Computed values

- Cd₃Ti₂O₇ (Cmc2₁), start: r²SCAN: G₀W₀@r2SCAN least direct gap by G0W0 from r2SCAN 3.63 eV, excess of the least direct gap over the band gap by G0W0 from r2SCAN 0.00 eV
- Ba2Sn3O8 (C2/m), start: r²SCAN: G₀W₀@r2SCAN least direct gap by G0W0 from r2SCAN 5.08 eV, excess of the least direct gap over the band gap by G0W0 from r2SCAN 0.57 eV
- Ag₂CdSiS₄ (I-42m), start: r²SCAN: G₀W₀@r2SCAN least direct gap by G0W0 from r2SCAN 2.37 eV, excess of the least direct gap over the band gap by G0W0 from r2SCAN 0.11 eV [experiment: Ag2CdSiS4 (Pmn21): band gap = 2.56 eV (powder, diffuse reflectance)]
- CuGaGeTe₄ (I-4), start: r²SCAN: G₀W₀@r2SCAN least direct gap by G0W0 from r2SCAN 1.18 eV, excess of the least direct gap over the band gap by G0W0 from r2SCAN 0.37 eV
- Ca₂ZnN₂ (I4/mmm), start: r²SCAN: G₀W₀@r2SCAN least direct gap by G0W0 from r2SCAN 2.30 eV, excess of the least direct gap over the band gap by G0W0 from r2SCAN 0.40 eV [experiment: smallest direct gap = 1.9 eV (crystalline Ca2ZnN2, powder)]
- MoTe₂ (P6₃/mmc), start: r²SCAN: G₀W₀@r2SCAN least direct gap by G0W0 from r2SCAN 1.34 eV, excess of the least direct gap over the band gap by G0W0 from r2SCAN 0.54 eV [experiment: smallest direct gap = 1.06 eV (spectroscopic ellipsometry)]
- ZnWO₄ (P2/c), start: r²SCAN: G₀W₀@r2SCAN least direct gap by G0W0 from r2SCAN 4.68 eV, excess of the least direct gap over the band gap by G0W0 from r2SCAN 0.02 eV
- Na₂ZnBr₄ (Pnma), start: r²SCAN: G₀W₀@r2SCAN least direct gap by G0W0 from r2SCAN 6.66 eV, excess of the least direct gap over the band gap by G0W0 from r2SCAN 0.00 eV
- SrTa6O16 (Amm2), start: r²SCAN: G₀W₀@r2SCAN least direct gap by G0W0 from r2SCAN 4.85 eV, excess of the least direct gap over the band gap by G0W0 from r2SCAN 0.66 eV
- Li₂CdI₄ (I-42m), start: r²SCAN: G₀W₀@r2SCAN least direct gap by G0W0 from r2SCAN 5.02 eV, excess of the least direct gap over the band gap by G0W0 from r2SCAN 0.00 eV
- Li8GeO6 (P63cm), start: r²SCAN: G₀W₀@r2SCAN least direct gap by G0W0 from r2SCAN 7.08 eV, excess of the least direct gap over the band gap by G0W0 from r2SCAN 0.00 eV
- HfS₃ (P2₁/m), start: r²SCAN: G₀W₀@r2SCAN least direct gap by G0W0 from r2SCAN 2.39 eV, excess of the least direct gap over the band gap by G0W0 from r2SCAN 0.06 eV [experiment: HfS3 (monoclinic ZrSe3-type, P21/m): smallest direct gap = 2.3 eV (nanostructure, UV-vis-NIR absorption)]
- Sr₅NbN₅ (Pbcm), start: r²SCAN: G₀W₀@r2SCAN least direct gap by G0W0 from r2SCAN 2.19 eV, excess of the least direct gap over the band gap by G0W0 from r2SCAN 0.00 eV
- MgTe₂O₅ (Pbcn), start: r²SCAN: G₀W₀@r2SCAN least direct gap by G0W0 from r2SCAN 4.14 eV, excess of the least direct gap over the band gap by G0W0 from r2SCAN 0.00 eV
- MgZn₃Te₄ (I-42m), start: r²SCAN: G₀W₀@r2SCAN least direct gap by G0W0 from r2SCAN 2.88 eV, excess of the least direct gap over the band gap by G0W0 from r2SCAN 0.00 eV [experiment: MgZn3Te4 (alloy, F-43m): band gap = 2.4 eV (UV-vis-NIR transmittance)]
- RbAgNb₄P₂S₂₀ (P1), start: r²SCAN: G₀W₀@r2SCAN least direct gap by G0W0 from r2SCAN 2.78 eV, excess of the least direct gap over the band gap by G0W0 from r2SCAN 0.10 eV